Computed values

monoclinic TiVO₄ (space group P2₁/c) (-2.4% axial strain in the [100] direction) was studied in LDA, where its theoretical band gap Eg equals 0.0 eV.
rhombohedral GaS (space group R3̄m) (-1% axial strain in the [11̄00] direction) was studied in HSE06@PBE, where its theoretical band gap Eg equals 2.3 eV. In experiments on GaS (3-layer polytype, R-3m), the band gap is 2.55 eV (film, room-temperature photoluminescence).
Within r²SCAN, monoclinic NbSiC₂ (space group Pm) ((001) in-plane biaxial strain of +1.2%) is found to have an average volume per atom of 12 Å³ per atom.
Within MEAM (force field), C36 Laves phase TiCo₂ (-1% axial strain in the [0001] direction) is found to have an average volume per atom of 12 Å³ per atom. In the lab, unstrained TiCo2 (Fd-3m) shows a volume of 12.55 Å³/atom (diffraction).
Within MACE-MPA-0 (machine-learned potential), trigonal TiMoN₂ (space group P3̄m1) (ordered P3̄m1 structure with 62% unlike-atom pairs) is found to have a polycrystalline shear wave velocity of 4.585 km s⁻¹ and a Debye characteristic temperature from elastic data of 711.3 K.
Within GGA-PBE, WPtPd (space group Imm2) (-1.2% biaxial strain in the (001) plane) is found to have a theoretical band gap Eg of 0.0 eV.
Within rev-vdW-DF2, GeSn3O8 (space group Cmmm) is found to have a hole effective mass (harmonic mean over directions) of 1.625 m0.
Hf3ZrO8 (space group P-4m2) (on the lattice of Hf3TiO8) was studied in r²SCAN (remark: doubtful), where its hole effective mass (harmonic mean over directions) equals 1.192 m0.
trigonal Ge₃Sn (space group P3̄m1) ((0001) in-plane biaxial strain of +0.8%) was studied in GGA-PBEsol, where its lowest optical phonon frequency at Γ (imaginary shown as negative) equals 36.30 1/cm.
Within LDA, monoclinic TaWC₂ (space group C2/m) ((001) in-plane biaxial strain of -0.75%) is found to have a DOS near EF (about ±0.2 eV) of 0.343 states/eV per atom, an elastic strain energy of 2.803 meV/atom and an avg. in-plane stress (+ = tension) of -5.734 GPa.
Within LDA, rhombohedral Fe₂Pt₃ (space group R3̄m) (under biaxial strain of -1.5% in the (0001) plane, other dimensions fixed) is found to have a total magnetic moment per atom of 0.9 μ_B/atom.
hexagonal InGa₂N₃ (space group P6₃mc) ((0001) in-plane biaxial strain of -1%) was studied in GGA-PBE, where its out-of-plane strain normal to (0001) equals 0.516 %.